PBE+D3 predicts that selenium on the bismuth site in BiFIn2 (P4/nmm) (Se doping level: 25%) (remark: doubtful) has a DOS near EF (about ±0.4 eV) of 0.270 states/eV per atom. DFT (r2SCAN) predicts that the neutral tungsten vacancy (next to 6 S) in SSeW (P-6m2) (supercell of 24 atoms) (remark: doubtful: the moment doesn't fit the electron count, so bands are partly filled on this k-mesh) has a cell spin magnetic moment of 1.876 μB and a max. atomic spin moment ms of 0.164 μB. DFT (PBE) predicts that LaLuO3 (P21/m) has a volume of 14.6 Å³/atom. DFT (PBE) predicts that carbon on the nitrogen site (next to 3 Ge) in Ge3Hf3N8 (R3) (substituted fraction x = 1/16) has a substitution energy of 1.82 eV. DFT (r2SCAN) predicts that MnP-type CrP (remark: doubtful: it includes the strain energy of another functional's geometry) has a ΔEf of -0.41 eV atom⁻¹. As measured, it has a formation enthalpy of -124 kJ/mol (give or take 0.044, at 298 K, by chemical transport). WC predicts that a (11-20) slab of F6HfLi2 (P-31m) (10.1-Å-thick slab) has an EA of 2.93 eV. DFT (PBEsol) predicts that neutral interstitial magnesium in MgO2Zn (P3m1) (supercell of 36 atoms) has a maximum host-atom displacement Δr_max of 0.730 Å. vdW-DF-C09 gives the neutral oxygen vacancy in ReO3-type O3W (supercell of 32 atoms) (remark: doubtful: the moment doesn't fit the electron count, so bands are partly filled on this k-mesh) a cell spin magnetic moment of 0.641 μB and a max. atomic spin moment ms of 0.112 μB. DFT (PBE) gives hcp Ag (P63/mmc) a volume of 17.9 Å³/atom. Experimentally, it has a volume of 17.81 Å³/atom (diffraction). DFT (r2SCAN) predicts that alpha-OSn has a DOS near EF (about ±0.4 eV) of 0.035 states/eV per atom. DFT (PBE) predicts that a neutral zirconium antisite on the silicon site (site 2 of 2) in HfO8Si2Zr (I-4m2) (pure-element reservoirs, 36-atom supercell) has a defect formation enthalpy ΔHf of 1.35 eV. DFT (PBEsol) predicts that a (0 0 1) slab of Ge6NbTa2 (C222) (13.5-Å-thick slab) has an avg. NN distance rNN of 2.608 Å, a geometric slab thickness excluding atomic radii of 11.63 Å and a minimum interatomic distance of 2.558 Å. RPBE predicts that a (1 0 0) slab of Co2FeNi2 (C2/m) (14.2-Å-thick slab) (remark: doubtful: it includes the strain energy of another functional's geometry) has a surface energy γ of 2.14 J/m2. DFT (PBE) gives a (1 0 0) slab of Cu2Ge2La (I4/mmm) (6.4-Å-thick slab) an avg. NN distance rNN of 2.589 Å, a geometric slab thickness excluding atomic radii of 4.576 Å and a minimum interatomic distance of 2.428 Å. WC predicts that a (1 0 0) slab of theta-Al2O3 (C2/m) (11.6-Å-thick slab) has an ionisation energy of 7.07 eV. DFT (PBEsol) gives fcc Ti a DOS near EF (about ±0.4 eV) of 1.629 states/eV per atom, a ħω_p (directional average) of 5.997 eV and a (ρλ)_avg over directions of 5.309 10⁻¹⁶ Ω m². In the lab, Ti (P63/mmc) shows a plasma energy of 2.52 eV (Drude fit by eye to infrared optical constants).